Ga4PtSc (Cmcm) | r²SCAN | mean atomic volume 17 Å^3/atom
Cu2Fe4O9Tl4 (Cm) | r²SCAN | mean atomic volume 17 Å^3/atom
Cl2Cr (R-3) | r2SCAN+U | mean atomic volume 24 Å^3/atom [observed: Cl2Cr (Pnnm): volume 23.00 Å³/atom (diffraction)]
C2CaN2Ni (P63/mmc) | r2SCAN+rVV10 | mean atomic volume 16 Å^3/atom
SiTeS (P21/c) | r2SCAN+D4 | mean atomic volume 30 Å^3/atom
LiMgAlH6 (P2) | r²SCAN | mean atomic volume 9 Å^3/atom
AtK (Pm-3m) | r2SCAN+rVV10 | mean atomic volume 41 Å^3/atom
Ba3Hf4O11 (Cmmm) | PBE | mean atomic volume 15 Å^3/atom
Be2Si2Zr (I4/mmm) | r²SCAN | mean atomic volume 14 Å^3/atom
B2O3 (C2) | r2SCAN+rVV10 | mean atomic volume 10 Å^3/atom [observed: B2O3 (P3121): volume 9.05 Å³/atom (diffraction)]
CsCu(OH)3 (Cmcm) | r²SCAN | mean atomic volume 14 Å^3/atom
BCo4Mn4P3 (Pm) | r²SCAN | mean atomic volume 11 Å^3/atom